Computed values

* copper cadmium tin telluride (Cu$_2$CdSnTe$_4$) (I$\bar{4}$2m), +1.2% (001) biaxial strain: PET-OMAD-S (machine-learned potential) V/N 29.8 Å³ per atom
* B2 NaCl (Pm-3m): LDA V/N 19.2 Å³ per atom [lab value: NaCl (Fm-3m): volume = 22.43 Å³/atom (298 K, diffraction)]
* lanthanum aluminate (I4/mcm), +2% (001) biaxial strain: PBE V/N 11.4 Å³ per atom [lab value: unstrained LaAlO3 (Pm-3m): volume = 11.11 Å³/atom (diffraction)]
* GaAlSb2 (P-4m2): PBE V/N 30.5 Å³ per atom
* alpha-Sn (Fd-3m), -1% biaxial strain in the (111) plane: MACE-MPA-0 (machine-learned potential) V/N 35.5 Å³ per atom [lab value: unstrained Sn (Fd-3m): volume = 34.19 Å³/atom (diffraction)]
* strontium zirconium titanium oxide (Sr$_2$ZrTiO$_6$) (P4mm): r2SCAN+rVV10 V/N 13.1 Å³ per atom
* AuInSSe (R3m), at p = 6 GPa: PBE V/N 20.0 Å³ per atom
* In$_6$Se$_5$S (Cm): PET-OMat-S+D3(BJ) (machine-learned potential) V/N 28.8 Å³ per atom
* GeHf2O6 (C2): MACE-MPA-0 (machine-learned potential) V/N 17.4 Å³ per atom
* ZrSi$_2$C$_2$Sn (Imm2): PBEsol V/N 15.7 Å³ per atom
* zinc-blende SiGe (F-43m): GFN1-xTB (tight binding) V/N 23.1 Å³ per atom
* GaBP$_2$ (R3m): PBEsol V/N 15.6 Å³ per atom
* calcium indium arsenide (Ca$_2$In$_3$As$_3$) (P4mm): PBEsol V/N 23.2 Å³ per atom
* 2H-germanium, +1.2% (10$\bar{1}$0) biaxial strain: PBEsol V/N 23.3 Å³ per atom [lab value: unstrained Ge (Fd-3m): volume = 22.63 Å³/atom (298 K, diffraction)]
* bismuth oxide (R$\bar{3}$c): LDA V/N 15.7 Å³ per atom [lab value: Bi2O3 (P-421c): volume = 16.88 Å³/atom (diffraction)]
* matlockite-type SrFBr: LDA V/N 20.3 Å³ per atom